Calculated properties

Experimentally, Ba5Ta4O15 (P-3m1) has a volume of 14.23 Å³/atom (diffraction). With MS2, we obtain for hexagonal perovskite Ba₅Ta₄O₁₅ a volume of 14 Å³ per atom.
When Nd2Te3 (Pnma) is measured, the volume is 31.72 Å³/atom (153 K, diffraction). Calculations on Nd₂Te₃ (Pnma, orthorhombic) with BEEF-vdW yield a volume of 34 Å³ per atom.
Calculations on Fe₃P (I-4, tetragonal) with HSE06+D3 yield a volume of 12 Å³ per atom.
Measurements on RbInS2 (C2/c) find a volume of 29.33 Å³/atom (diffraction). With r2SCAN0, we obtain for RbInS₂ (C2/c, monoclinic) a volume of 30 Å³ per atom.
Calculations on wurtzite-derived Zn₂PN₃ with r²SCAN yield a volume of 10 Å³ per atom.
In the lab, TmZn (Pm-3m) shows a volume of 21.70 Å³/atom (diffraction). Calculations on TmZn (Pm-3m) with vdW-DF3-opt2 yield a volume of 21 Å³ per atom.
Experiment gives UAl3 (Pm-3m) a volume of 19.23 Å³/atom (diffraction). Calculations on UAl₃ (Pm-3m, cubic) with r2SCAN+rVV10 yield a volume of 20 Å³ per atom.
Experimentally, GeO2 (P3121) has a volume of 13.53 Å³/atom (diffraction). With AM05, we obtain for α-quartz GeO₂ a volume of 14 Å³ per atom.
When BeH2 (Ibam) is measured, the volume is 8.09 Å³/atom (diffraction). Calculations on body-centered orthorhombic BeH₂ with B3LYP yield a volume of 8 Å³ per atom.
In the lab, NaGe3P3 (Pmc21) shows a volume of 22.51 Å³/atom (93 K, diffraction). Calculations on NaGe₃P₃ (Pmc2₁, orthorhombic) with SCAN yield a volume of 23 Å³ per atom.
As measured, NaCaB5O6(OH)6·5H2O (P-1) has a volume of 8.61 Å³/atom (diffraction). Calculations on ulexite (NaCaB₅O₆(OH)₆·5H₂O) with HSEsol yield a volume of 8 Å³ per atom.
Calculations on CeNiC₂ (Amm2, orthorhombic) with PBE0 yield a volume of 13 Å³ per atom.
Experiment gives GaNb4S8 (F-43m) a volume of 19.15 Å³/atom (50 K, diffraction). Calculations on GaNb4S8 (F-43m) with rVV10 yield a volume of 20 Å³ per atom.
Experiment gives CdSb (Pbca) a volume of 28.46 Å³/atom (diffraction). With vdW-DF-cx, we obtain for CdSb (Pbca) a volume of 29 Å³ per atom.
Experiment gives CeRu2Si2 (I4/mmm) a volume of 17.15 Å³/atom (diffraction). With r2SCAN0, we obtain for CeRu2Si2 (I4/mmm) a volume of 17 Å³ per atom.
In experiments on AlO(OH) (Pnma), the volume is 7.38 Å³/atom (diffraction). With r2SCANh, we obtain for α-AlO(OH) a volume of 7 Å³ per atom.
With vdW-DF2, we obtain for Li3NiCoMnO6 (C2) a volume of 9 Å³ per atom.
Experimentally, Sr2Nb2O7 (Cmc21) has a volume of 13.58 Å³/atom (diffraction). With HSE, we obtain for layered perovskite Sr₂Nb₂O₇ (Cmc2₁, orthorhombic) a volume of 14 Å³ per atom.
In experiments on GaBO3 (R-3c), the volume is 8.53 Å³/atom (100 K, diffraction). Calculations on calcite-type GaBO₃ (R-3c, rhombohedral) with HSEsol yield a volume of 8 Å³ per atom.
As measured, AgGaTe2 (I-42d) has a volume of 29.51 Å³/atom (diffraction). With OFR2, we obtain for chalcopyrite AgGaTe₂ a volume of 30 Å³ per atom.
Calculations on CaZn₂N₂ (P-3m1, trigonal) with vdW-DF-cx yield a volume of 12 Å³ per atom.
Experiment gives CaMg(CO3)2 (R-3) a volume of 10.67 Å³/atom (diffraction). With B3LYP, we obtain for dolomite (CaMg(CO₃)₂) a volume of 11 Å³ per atom.
In experiments on CrN (Fm-3m), the volume is 8.92 Å³/atom (diffraction). Calculations on rock-salt CrN (Fm-3m, cubic) with GGA-PBE yield a volume of 9 Å³ per atom.
With r2SCAN0, we obtain for Li3Al2 (R-3m) a volume of 16 Å³ per atom.